Simulation summary

Calculations on δ-AlLiO₂ with SCAN+rVV10 yield a calculated smallest direct gap of 7.488 eV.
Calculations on Zn₂HgMg₂Se₅ (R3m, #160) (+1% axial strain in the [112̄0] direction) with PET-OMat-S+D3(BJ) (machine-learned potential) yield an energy relative to the unstrained cell of 0.392 meV/atom and a uniaxial stress, positive in tension of 0.493 GPa.
With r²SCAN, we obtain for Nb2Pd (I4/mcm) (-2.4% biaxial strain in the (001) plane) a lattice constant a of 6.220 Å, a lattice constant c of 5.249 Å, a density of 9.558 g/cm³, a mean distance to the nearest neighbour of 2.618 Å, a shortest distance from Pd to its first shell of neighbours of 2.625 Å and a longest distance from Pd to its first shell of neighbours of 2.712 Å.
Calculations on Ca₂SeTe (P6̄m2, #187) with GGA-PBEsol yield a static dielectric constant of 9.3.
Calculations on ZnNiPdLa (R3m, #160) with GGA-PBEsol yield a volume of 18.7 Å³ per atom.
With r2SCAN0, we obtain for ScNbO4 (I41/amd) a calculated band gap of 6.28 eV. In the lab, ScNbO4 (monoclinic wolframite-type, P2/c) shows a band gap of 4.8 eV (powder, UV-vis diffuse reflectance).
With r²SCAN, we obtain for In2Ga2AlAs5 (I-4m2) a hole mass (harmonic mean over directions) of 0.117 m_e, a shear modulus (Hill average) of 38.09 GPa, a Young's modulus (Hill average) of 95.99 GPa, an elastic constant C11 of 125.2 GPa and an elastic constant C12 of 25.19 GPa.
Calculations on Zn₄CdS₂Te₃ (R3m, #160) (-0.8% (101̄0) biaxial strain) with r²SCAN yield a volume of 25.8 Å³ per atom.
Calculations on Ba₂Zn₂SiPb (P6̄m2, #187) with r²SCAN yield a formation energy of -0.48 eV per atom.
With GGA-PBEsol, we obtain for Zn₄FeMn (P4/mmm, #123) a lowest optical phonon at the zone centre (negative if imaginary) of 73.89 cm⁻¹.
Calculations on Sc₂Se₃ (Immm, #71) (-0.5% axial strain in the [010] direction) with HSE06 yield a calculated band gap of 1.48 eV. Experimentally, unstrained Sc2Se3 (Fddd) has a band gap of 2.13 eV.
With GGA-PBEsol, we obtain for TiRuCoGa (F-43m) (remark: without LO-TO splitting) a highest zone-center phonon frequency of 258 cm⁻¹.
Calculations on Co₃ZrSi₂ (P6/mmm, #191) with AM05 yield a formation energy of -0.79 eV per atom.
Calculations on SiSSe (C2/m, #12) with DD-RSH-CAM yield a calculated smallest direct gap of 4.266 eV.
Calculations on AuCuSb2Se4 (I-4) with r²SCAN yield a volume of 28.6 Å³ per atom.
Calculations on PdAu2InSb2 (P-4m2) with HSE06 yield a density of states within about 0.2 eV of the Fermi level of 0.368 states/eV per atom.
With GGA-PBEsol, we obtain for Cu₂CaS₂ (P3̄m1, #164) a calculated smallest direct gap of 1.177 eV.
With DD-r2SCANH, we obtain for PdTlRbF₃Br (Pm, #6) ((001) plane strained biaxially by +2%, remaining dimensions unchanged) a calculated smallest direct gap of 4.664 eV.
Calculations on Cd2Ga2O5 (R3m) (on the lattice of Zn2Ga2O5) with PBEsol+U yield a calculated band gap of 0.34 eV.
With r2SCAN+SOC, we obtain for AuCa₂Sr (P4mm, #99) a volume of 34.9 Å³ per atom.
With GGA-PBEsol, we obtain for Hf₆C₂O (P3̄1m, #162) an elastic constant C33 of 297.3 GPa, an elastic constant C44 of 79.23 GPa, a highest zone-centre vibration of the computed cell of 613.9 cm⁻¹, a Poisson's ratio (Hill average) of 0.282, a longitudinal speed of sound in a polycrystal of 4.712 km/s and a transverse speed of sound in a polycrystal of 2.594 km/s.
Calculations on TaTlF₆ (R3̄, #148) with GGA-PBEsol yield a formation energy of -2.95 eV per atom.
Calculations on MgHgO2 (R-3m) (at 8 GPa) with MS0 yield a volume of 12.5 Å³ per atom.
Calculations on Ir₂ZrSSe₅ (Cm, #8) (under an applied pressure of 3 GPa) with SCAN yield a calculated band gap of 0.00 eV.